DFT results

Compound  Space group  System  Theory  Remark  Result  measured
Ru2Sc  Fd-3m  -  HSE06  -  Poisson's ratio (Hill) 0.401; polycrystalline P-wave velocity 5.616 km s⁻¹; polycrystalline transverse sound velocity 2.283 km s⁻¹; Debye temperature (elastic) 305.7 K  -
L12-ordered AgCu3  -  -  r2SCAN  -  Poisson's ratio (Hill) 0.348; polycrystalline P-wave velocity 4.679 km s⁻¹; polycrystalline transverse sound velocity 2.261 km s⁻¹; Debye temperature (elastic) 321.9 K  -
PdCs2H6  Fm-3m  cell parameters taken from Rb2PdH6  SOGGA  -  Poisson's ratio (Hill) 0.411; polycrystalline P-wave velocity 2.732 km s⁻¹; polycrystalline transverse sound velocity 1.064 km s⁻¹; Debye temperature (elastic) 140.7 K  -
cubic Laves phase Al2La  Fd-3m  -  HISS  -  Poisson's ratio (Hill) 0.207; polycrystalline P-wave velocity 5.454 km s⁻¹; polycrystalline transverse sound velocity 3.313 km s⁻¹; Debye temperature (elastic) 385.9 K  Debye temperature 374 K (cubic Laves)
rock-salt InN  Fm-3m  -  HSEsol  -  Poisson's ratio (Hill) 0.258; polycrystalline P-wave velocity 6.445 km s⁻¹; polycrystalline transverse sound velocity 3.680 km s⁻¹; Debye temperature (elastic) 529.0 K  InN (P63mc): Debye temperature 660 K (calorimetric, fit over narrow temperature range, heat capacity Debye fit)
rock-salt YP  Fm-3m  -  LDA  -  Poisson's ratio (Hill) 0.227; polycrystalline P-wave velocity 6.318 km s⁻¹; polycrystalline transverse sound velocity 3.754 km s⁻¹; Debye temperature (elastic) 445.3 K  -
Rb2SeCl6  Fm-3m  -  vdW-DF-C09  -  Poisson's ratio (Hill) 0.262; polycrystalline P-wave velocity 3.353 km s⁻¹; polycrystalline transverse sound velocity 1.904 km s⁻¹; Debye temperature (elastic) 211.0 K  -
antiperovskite InSc3N  -  -  r2SCAN  -  Poisson's ratio (Hill) 0.187; polycrystalline P-wave velocity 6.852 km s⁻¹; polycrystalline transverse sound velocity 4.249 km s⁻¹; Debye temperature (elastic) 535.4 K  -
cubic perovskite HgCsCl3  -  -  LDA  -  Poisson's ratio (Hill) 0.336; polycrystalline P-wave velocity 3.497 km s⁻¹; polycrystalline transverse sound velocity 1.738 km s⁻¹; Debye temperature (elastic) 190.1 K  -
LaRuZn4  F-43m  -  rVV10  -  Poisson's ratio (Hill) 0.348; polycrystalline P-wave velocity 4.130 km s⁻¹; polycrystalline transverse sound velocity 1.994 km s⁻¹; Debye temperature (elastic) 257.2 K  -
HgPtVLi  F-43m  -  HSE06  -  Poisson's ratio (Hill) 0.394; polycrystalline P-wave velocity 3.912 km s⁻¹; polycrystalline transverse sound velocity 1.638 km s⁻¹; Debye temperature (elastic) 223.7 K  -
Cu4IrTa  F-43m  -  optB88-vdW  -  Poisson's ratio (Hill) 0.316; polycrystalline P-wave velocity 5.117 km s⁻¹; polycrystalline transverse sound velocity 2.653 km s⁻¹; Debye temperature (elastic) 377.5 K  -
CoPt7  Fm-3m  -  HSE06  doubtful  Poisson's ratio (Hill) 0.327; polycrystalline P-wave velocity 4.430 km s⁻¹; polycrystalline transverse sound velocity 2.248 km s⁻¹; Debye temperature (elastic) 304.6 K  -
CdNiC6N6  Fm-3m  -  r2SCAN  -  Poisson's ratio (Hill) 0.387  -
Ag7Ir  Fm-3m  -  r2SCAN  -  Poisson's ratio (Hill) 0.373; polycrystalline P-wave velocity 3.854 km s⁻¹; polycrystalline transverse sound velocity 1.735 km s⁻¹; Debye temperature (elastic) 227.6 K  -
ZrRuCoGa  F-43m  -  r2SCAN  -  Poisson's ratio (Hill) 0.289; polycrystalline P-wave velocity 5.962 km s⁻¹; polycrystalline transverse sound velocity 3.248 km s⁻¹; Debye temperature (elastic) 442.3 K  -
alpha-Cr2Zr  -  -  r2SCAN  -  Poisson's ratio (Hill) 0.377; polycrystalline P-wave velocity 5.989 km s⁻¹; polycrystalline transverse sound velocity 2.658 km s⁻¹; Debye temperature (elastic) 363.1 K  -
NbZr3N  Pm-3m  -  r2SCAN  -  Poisson's ratio (Hill) 0.276; polycrystalline P-wave velocity 6.188 km s⁻¹; polycrystalline transverse sound velocity 3.440 km s⁻¹; Debye temperature (elastic) 433.4 K  -
Al2Sc6O  Fm-3m  -  vdW-DF2  -  Poisson's ratio (Hill) 0.258; polycrystalline P-wave velocity 6.517 km s⁻¹; polycrystalline transverse sound velocity 3.722 km s⁻¹; Debye temperature (elastic) 455.5 K  -
Ta  Fd-3m  -  PBEsol  -  Poisson's ratio (Hill) 0.357; polycrystalline P-wave velocity 4.248 km s⁻¹; polycrystalline transverse sound velocity 2.002 km s⁻¹; Debye temperature (elastic) 254.7 K  Ta (Im-3m): longitudinal speed of sound 4159 m/s (293 K), transverse speed of sound 2036 m/s (293 K); Ta (bcc, Im-3m): Poisson's ratio 0.342; Ta (phase not stated): Debye temperature 240 K (low-temperature limit, approximate)
Ni2Lu2O7  Fd-3m  -  r2SCAN  doubtful: two programs disagree under PBEsol  Poisson's ratio (Hill) 0.261; polycrystalline P-wave velocity 6.754 km s⁻¹  -
GaIr3C  Pm-3m  -  r2SCAN  -  Poisson's ratio (Hill) 0.435; polycrystalline P-wave velocity 4.479 km s⁻¹; polycrystalline transverse sound velocity 1.522 km s⁻¹; Debye temperature (elastic) 216.9 K  -
SiGe  Pnnm  cell parameters taken from SiSn  r2SCAN  doubtful  Poisson's ratio (Hill) -0.101  -
Ge  -  -  PBEsol  -  Poisson's ratio (Hill) 0.219; estimated Vickers hardness (empirical correlation) 7.127 GPa; polycrystalline P-wave velocity 5.003 km s⁻¹; polycrystalline transverse sound velocity 2.999 km s⁻¹; Debye temperature (elastic) 347.5 K  Poisson's ratio 0.207 (isotropic average of measured elastic constants), microindentation hardness 800 kgf/mm² (single crystal), longitudinal speed of sound 5400 m/s (low frequency), transverse speed of sound 3.2 km/s (cubic), Debye temperature 374 K (pure)